Formula & Space group & Case & Method & Calculated band gap E$_g$ [eV] & experimental value \\
\hline
CdBiSbTe$_4$ & - & 2D slab, in the MnBiSbTe$_4$ lattice & GGA-PBE & 0.5 & - \\
aluminum nitride & - & -0.75% [11$\bar{2}$0] uniaxial strain & HSE06@PBE & 5.6 & unstrained AlN (2H, P63mc): band gap = 6.2 eV (300 K) \\
Pd2GeSi & P21 & - & rev-vdW-DF2 & 0.0 & - \\
MgZn5O6 & P3m1 & - & GGA-PBE & 1.0 & - \\
BiSbS$_3$ & Cm & - & PBE+D3(BJ) & 0.6 & - \\
CrAs & Pnma & -0.8% biaxial strain in the (100) plane & GGA-PBE & 0.0 & unstrained CrAs (Pnma): band gap = 0 eV (a metal, no gap) \\
calcium titanium oxide & Pm$\bar{3}$m & in the CaZrO$_3$ lattice & GGA-PBEsol & 1.5 & unstrained CaTiO3 (Pnma): band gap = 3.4 eV (ceramic, approximate) \\
ZrVMoSi6 & P2 & +1.6% biaxial strain in the (001) plane, other dimensions held & RPBE & 0.0 & - \\